Computed values

In experiments on Rb2CuTaS4 (Fddd), a = 5.598, b = 13.512, c = 23.854 Å (diffraction, on the paper's own axes). Calculations on Rb2CuTaS4 in Fddd with DFT (r2SCAN) yield a unit cell dimension a of 5.576 Å, a b-axis length of 13.64 Å and a cell length c of 24.04 Å. With DFT (r2SCAN), we obtain for Ga4Al2N5As in P3m1 a unit cell dimension a of 3.273 Å and a cell length c of 16.44 Å. With DFT (r2SCAN), we obtain for Ta replacing Zr (Ta(Zr)) in ZrPt5Sb in P4/mmm (substitution level 1/4) a unit cell dimension a of 4.007 Å, a cell length c of 7.691 Å, a ⟨d_NN⟩ (dopant site, 12-fold coordination) of 2.797 Å and a relative change in volume per atom of -0.444 %. Calculations on Mg3Zr2Ga3 in Pmmm with DFT (r2SCAN) yield a unit cell dimension a of 4.037 Å, a b-axis length of 4.237 Å and a cell length c of 8.704 Å. With DFT (r2SCAN), we obtain for Pd replacing Al (Pd(Al)) (site 3 of 3) in RuAl6 in Cmcm (substitution level 1/24) a unit cell dimension a of 7.556 Å, a b-axis length of 6.521 Å, a cell length c of 8.802 Å, a ⟨d_NN⟩ (dopant site, 11-fold coordination) of 2.800 Å and a relative change in volume per atom of -0.012 %. With DFT (r2SCAN), we obtain for Ba2Zn4In3Sn in P-4m2 a unit cell dimension a of 4.713 Å and a cell length c of 11.48 Å. Measurements on GaTaO4 (P2/c) find a = 4.592, b = 5.569, c = 4.965 Å (powder, Rietveld refinement, on the paper's own axes). Calculations on wolframite-type gallium tantalate with DFT (r2SCAN) yield a unit cell dimension a of 4.594 Å, a b-axis length of 5.575 Å, a cell length c of 4.966 Å and an interaxial angle β in the conventional cell of 90.53 degrees. Calculations on YAg2Al2 in P4/nmm with DFT (r2SCAN) yield a unit cell dimension a of 4.267 Å, a cell length c of 10.85 Å, a mass per unit volume of 6.028 g/cm³, a mean nearest-neighbor separation of 2.680 Å and a separation of the closest pair of atoms of 2.483 Å. With DFT (r2SCAN), we obtain for N replacing Se (N(Se)) in La5GaSe4 in I4/m (substitution level 1/12) a unit cell dimension a of 9.683 Å, a cell length c of 6.086 Å, a ⟨d_NN⟩ (dopant site, 6-fold coordination) of 2.789 Å and a relative change in volume per atom of -2.358 %. Experiment gives EuPdP (P63/mmc) a = 4.15, c = 8.112 Å (Ni2In type). Calculations on EuPdP in P6_3/mmc with DFT-PBEsol yield a unit cell dimension a of 4.111 Å, a cell length c of 8.085 Å, a mass per unit volume of 8.120 g/cm³, a mean nearest-neighbor separation of 2.622 Å and a separation of the closest pair of atoms of 2.374 Å. Calculations on Bi replacing Nb (Bi(Nb)) (site 2 of 2) in Nb2GeO6 in Cc (substitution level 1/8) with hybrid DFT (HSE06) yield a unit cell dimension a of 17.16 Å, a b-axis length of 4.982 Å, a cell length c of 5.642 Å, a ⟨d_NN⟩ (dopant site, 6-fold coordination) of 2.341 Å and a relative change in volume per atom of 5.495 %. With DFT (r2SCAN), we obtain for Se replacing Cl (Se(Cl)) in double perovskite cesium sodium yttrium chloride (substitution level 1/24) a unit cell dimension a of 10.79 Å, a ⟨d_NN⟩ (dopant site, 2-fold coordination) of 2.801 Å and a relative change in volume per atom of 1.056 %. With DFT-PBEsol, we obtain for Gd replacing Y (Gd(Y)) in yttrium hexaboride (YB6) in Pm-3m (substitution level 1/8) a unit cell dimension a of 4.077 Å, a ⟨d_NN⟩ (dopant site, 24-fold coordination) of 2.996 Å and a relative change in volume per atom of 0.107 %. Calculations on Bi3InSe6 in Cm with rVV10 yield a unit cell dimension a of 7.242 Å, a b-axis length of 4.197 Å and a cell length c of 19.26 Å. Calculations on Al replacing Ni (Al(Ni)) in MgY2Ni in P4/mmm (doped with 12.5% aluminum) with DFT (r2SCAN) yield a unit cell dimension a of 3.485 Å, a cell length c of 7.813 Å, a ⟨d_NN⟩ (dopant site, 8-fold coordination) of 3.048 Å and a relative change in volume per atom of 0.917 %. With HSE06+D3, we obtain for InGa3Te2Se2 in P1 a unit cell dimension a of 3.978 Å, a b-axis length of 6.904 Å, a cell length c of 8.851 Å, a mass per unit volume of 5.217 g/cm³, a mean nearest-neighbor separation of 2.547 Å and a mean In–neighbor distance (4 nearest neighbors) of 2.724 Å. Calculations on AcFePb2O6 in R3 with DFT (r2SCAN) yield a unit cell dimension a of 5.725 Å and a cell length c of 16.04 Å. Calculations on SrPtCu4 in P-6m2 with DFT-PBEsol yield a unit cell dimension a of 5.190 Å and a cell length c of 4.083 Å. Calculations on a Rb dopant on a K site in β1-K2ThF6 (1 out of 12) with DFT (r2SCAN) yield a unit cell dimension a of 6.587 Å, a cell length c of 3.820 Å, a ⟨d_NN⟩ (dopant site, 9-fold coordination) of 2.833 Å and a relative change in volume per atom of 0.855 %. With DFT (r2SCAN), we obtain for Y2ScNiZn2 in P2/m a unit cell dimension a of 4.922 Å, a b-axis length of 3.448 Å, a cell length c of 7.523 Å, a mass per unit volume of 5.675 g/cm³, a mean nearest-neighbor separation of 2.863 Å and a mean Sc–neighbor distance (14 nearest neighbors) of 3.131 Å. With DFT (r2SCAN), we obtain for Bi replacing Mg (Bi(Mg)) in magnesium cyanamide (MgCN2) in R-3m (substitution level 1/8) a unit cell dimension a of 3.391 Å, a cell length c of 14.10 Å, a ⟨d_NN⟩ (dopant site, 6-fold coordination) of 2.478 Å and a relative change in volume per atom of 7.765 %. Calculations on beta-selenium(IV) oxide with r2SCAN+rVV10 yield a unit cell dimension a of 5.081 Å, a b-axis length of 4.487 Å and a cell length c of 7.328 Å. With r2SCAN+D3(BJ), we obtain for Rh replacing Ta (Rh(Ta)) in 2H-tantalum(IV) sulfide (substitution level 1/8) a unit cell dimension a of 3.303 Å, a cell length c of 12.06 Å, a ⟨d_NN⟩ (dopant site, 6-fold coordination) of 2.431 Å and a relative change in volume per atom of -1.211 %. Calculations on Cu substituting for Ge in GeF2 in P212121 (1 in 8) with r2SCAN+rVV10 yield a unit cell dimension a of 4.794 Å, a b-axis length of 4.768 Å, a cell length c of 8.167 Å, a ⟨d_NN⟩ (dopant site, 2-fold coordination) of 1.866 Å and a relative change in volume per atom of 1.485 %.